Computed values

r²SCAN+rVV10 predicts that Sr2Cr3As2O2 (I4/mmm) has a mass density of 5.67 g/cm³, an E_hull (compound itself excluded from the hull) of -32 meV atom⁻¹, an E_coh per atom of 4.58 eV/atom and a density of states at the Fermi level of 0.36 per eV per atom. r²SCANh predicts that Ag16Ga7SbB8S32 (P1) (spin polarisation off) has a formation energy of -0.47 eV/atom. r2SCAN meta-GGA predicts that a neutral Ge vacancy defect (Vac_Ge) in CrGeO4 (I4_1md) has a vacancy-induced change in total magnetic moment of -4 Bohr magnetons. SCAN predicts that barium lanthanum ruthenium oxide (Ba2LaRuO6) (C2/m) has an atomic volume of 15.6 Å³/atom. When Ba2LaRuO6 (P-1) is measured, the volume is 15.59 Å³/atom (diffraction). r²SCAN+rVV10 gives TiV2WSb4O20 (P2) a mass density of 5.56 g/cm³ and an E_coh per atom of 5.14 eV/atom. HSE06 hybrid DFT predicts that Y3AsO6 (R-3) has a calculated E_gap of 3.83 eV. r2SCAN meta-GGA predicts that Hf7Se (Fm-3m) has a Wulff shape elongation of 1, a flatness of the crystal's equilibrium form of 1, an area fraction of the dominant facet family in the Wulff shape of 36 %, a surface energy weighted by Wulff facet area fractions of 1.54 J/m², a 5 nm particle formation energy of 0.213 eV/atom and an equilibrium morphology sphericity of 0.97. r2SCAN meta-GGA gives the (001) surface of Ti2NbSi (Cmcm) a surface formation energy of 2.48 J/m². HSE06 with spin-orbit coupling where it matters, over all directions predicts that Sr2ZnMoO6 (I4/m) has an average electron effective mass of 1.82 m_e. r²SCAN+rVV10 gives cesium hafnium fluoride (Cs2HfF6) (P-3m1) a modulus of rigidity (G) of 15 GPa and a Young modulus of 38 GPa. r²SCAN+rVV10 predicts that tetragonal zircon BiVO4 (I4_1/amd) has a formation energy of -2.15 eV/atom. HSE06 hybrid DFT predicts that AgBiI4 (Imma) has a calculated E_gap of 1.83 eV. As measured, AgBiI4 (rudorffite, hexagonal setting, R-3m) has a band gap of 1.72 eV (powder, UV-vis diffuse reflectance). the study of doping limits (r²SCAN, against HSE06's band edges) gives lutetium cadmium oxide (Lu2CdO4) (Fd-3m) an n-type doping limit below the conduction band minimum of 0.60 eV and a p-type Fermi level limit above Ev of 1.62 eV. r2SCAN meta-GGA gives Ca2BiO2(AsO4) (Cmc2_1) an atomic volume of 14.7 Å³/atom. In experiments on Ca2BiO2(AsO4) (Cmc21), the volume is 14.75 Å³/atom (diffraction). r2SCAN meta-GGA predicts that CaNb2O4 (Pbcm) has an atomic volume of 12.6 Å³/atom. In experiments on it, the volume is 12.55 Å³/atom (diffraction). r2SCAN meta-GGA predicts that Fe14CoAl (R3m) has a maximum atomic magnetic moment μ_max of 2.84 Bohr magnetons, a μ_0M_s of 2.36 T, an abs(P(EF)) of 37 % and an energy of the lowest non-ferromagnetic order relative to the ferromagnetic state of 85 meV per magnetic atom. RPBE gives the (0001) surface plane of Dy-Er compound DyEr3 (P6_3/mmc) (remark: on (0001), next to Dy and Er) an E_ads(dissociated H2, adjacent fragments, RPBE) of -1.75 eV. r²SCAN+rVV10 predicts that CdAl4Sb4S(11-20) (R3m) has a semi-local DFT electron affinity (EA) of 3.94 eV and an E_vac − E_VBM (semilocal DFT) of 4.99 eV. r2SCAN meta-GGA predicts that Nb3Se4 (P63/m) has a bulk modulus of 77 GPa. r²SCAN+U gives Fe2TeO6 (P42/mnm) an atomic volume of 10.8 Å³/atom. In experiments on it, the volume is 10.71 Å³/atom (diffraction). r²SCAN+rVV10, without spin-orbit coupling, over all directions predicts that spinel CdIn2S4 has an average electron effective mass of 0.15 m_e. Experiment gives it an electron mass of 0.18 m_e. r2SCAN meta-GGA predicts that yttrium zirconium nitride (Y2Zr2N3) (R-3m) has a magnetization M of 0.00 μ_B/atom. derived from a search for surface states (r²SCAN) predicts that hexagonal Mg3BN3 has a semi-local surface gap normalised to the bulk value, Eg,surf/Eg,bulk of 86 %. r2SCAN meta-GGA predicts that the Sr-Pt-Zn compound Sr3PtZn2 (Pnma) has a modulus of rigidity (G) of 14 GPa and a Young modulus of 37 GPa. r²SCAN+rVV10 gives Bi2GeSe4 (R-3m) a mass density of 7.08 g/cm³ and an E_coh per atom of 3.21 eV/atom. r²SCAN+rVV10 gives Cu2SnSe2S(0 1 0) (Cc) a surface formation energy of 0.49 J/m². r²SCAN+rVV10 predicts that Ag2CdGeTe3Se(1 0 -1) (P1) (remark: perhaps lowered by a distortion) has a surface formation energy of 0.39 J/m². r2SCAN meta-GGA predicts that cadmium manganese chromium sulfide (CdMnCr4S8) (F-43m) has a maximum atomic magnetic moment μ_max of 4.14 Bohr magnetons, a μ_0M_s of 0.31 T and an energy of the lowest non-ferromagnetic order relative to the ferromagnetic state of -2 meV per magnetic atom. GGA-PBEsol predicts that hafnium beryllium antimonide (Hf6BeSb2) (P-62m) has a mass density of 12.27 g/cm³, an E_hull (compound itself excluded from the hull) of -71 meV atom⁻¹ and a density of states at the Fermi level of 0.37 per eV per atom. r²SCAN+rVV10 gives Hf2Sb3Te (P4mm) a formation energy of -0.51 eV/atom. band alignment in G0W0 (on r²SCAN's bands) predicts that ScSbS3(0 0 1) (P2_1/m) has an ionization energy (G0W0) of 6.33 eV and a G0W0 electron affinity of the most stable surface of 4.63 eV. r2SCAN meta-GGA gives Ni5P4 (P63mc) a formation energy of -0.50 eV/atom.